DFT results

With DFT-PBEsol, we obtain for Co2Pt4Ge3 (space group Amm2) (+1% isotropic strain within the (001) plane) a DOS within ~0.2 eV of E_F of 0.677 states/eV per atom, a spin polarization near the Fermi level of -43.44 % and a largest single-site spin moment (m_max) of 0.812 Bohr magnetons.
Calculations on 2H-Si0.5Ge0.5 (+2.4% isotropic strain within the (11-20) plane) with PET-OMAD-S (machine-learned potential) (remark: without LO-TO splitting) yield a highest-frequency Γ mode without LO–TO splitting of 389 cm^-1. When Si0.5Ge0.5 (diamond-type random alloy, Fd-3m) is measured, the highest zone-centre phonon is 490 cm⁻¹ (film, 300 K, Raman scattering).
Calculations on arsenopyrite-type CoSb2 (+2.4% [100] uniaxial strain, lateral dimensions fixed) with DFT (LDA) yield a computed energy band gap of 0.00 eV. In the lab, unstrained CoSb2 (P21/c) shows a band gap of 0.17 eV (thermal gap).
With DFT-PBEsol, we obtain for Pb3Zr2O7 (space group I4/mmm) an electron effective mass of 0.41 m_e.
Calculations on ZrPbO3 (space group Amm2) (under 6 GPa) with DFT-PBEsol yield a largest Zr–ligand distance in the first coordination shell of 2.162 Å and a volumetric change of -4.012 %.
Calculations on Ti2YS4I (space group P4/mmm) with DFT-r2SCAN yield a DOS within ~0.2 eV of E_F of 0.468 states/eV per atom.
Calculations on MoWS2Se2 (space group P3m1) with WC yield a harmonic mean of the directional hole effective masses of 0.789 m_e.
With DFT-PBEsol, we obtain for NbZrHf2O8 (space group Pmm2) ((001) biaxial strain, ε_∥ = +1.6%, ε_⊥ = 0) a computed energy band gap of 0.00 eV.
With DFT-PBEsol, we obtain for InAl5Sb6 (space group P31m) a ρ_calc of 4.527 g cm⁻³, a mean nearest-neighbour distance of 2.674 Å, a length of lattice vector a of 7.586 Å, a lattice constant c of 7.214 Å and a ⟨d_NN⟩ (Sb site, 4-fold coordination) of 2.691 Å.
Calculations on La2WMoN6 (space group Pmm2) (-2.4% uniaxial strain along [010]) with DFT-PBE yield a length of lattice vector a of 3.906 Å, a lattice parameter b of 7.602 Å, a lattice constant c of 4.702 Å, a ρ_calc of 7.632 g cm⁻³, a mean nearest-neighbour distance of 2.015 Å and a shortest bond length from N to its first coordination sphere of 1.777 Å.
With SevenNet-l3i5 (machine-learned potential), we obtain for ordered GaP0.6As0.4 (space group R3m) a C44 of 31.02 GPa.
Calculations on PbSi4C3Ge2 (space group P3m1) with optB86b-vdW yield a DOS within ~0.2 eV of E_F of 0.175 states/eV per atom.
Calculations on WRu3O8 (space group Pmmm) with PET-MAD-S 1.6 (machine-learned potential) yield a lowest optical phonon frequency at Γ (imaginary shown as negative) of -42.45 cm^-1.
Calculations on CaBa2TeO6 (space group I4/m) with PET-OMAD-S+D3(BJ) (machine-learned potential) yield a mean atomic volume of 14.7 Å3/atom.
Calculations on Ti4CN3 (space group R-3m) (+0.75% isotropic strain within the (0001) plane) with GFN1-xTB (tight binding) yield a strain-induced change in total energy of 1.523 meV per atom and an average of the two in-plane principal stresses (tension taken as positive) of 3.091 GPa.
Calculations on a sheet of BiSbTe3 (-1.5% biaxial strain in its plane) with PBEsol+D3 (remark: doubtful) yield a CBM depth below vacuum of 4.07 eV.